formula	space group	observed	functional	lattice constant a [Å]	lattice constant b [Å]	lattice constant c [Å]
LuCoC$_2$	Amm2	a = 3.423, b = 4.489, c = 5.992 Å (orthorhombic CeNiC2-type, 298 K, Amm2 setting, single crystal XRD, on the paper's own axes)	B3LYP	3.471	4.448	6.055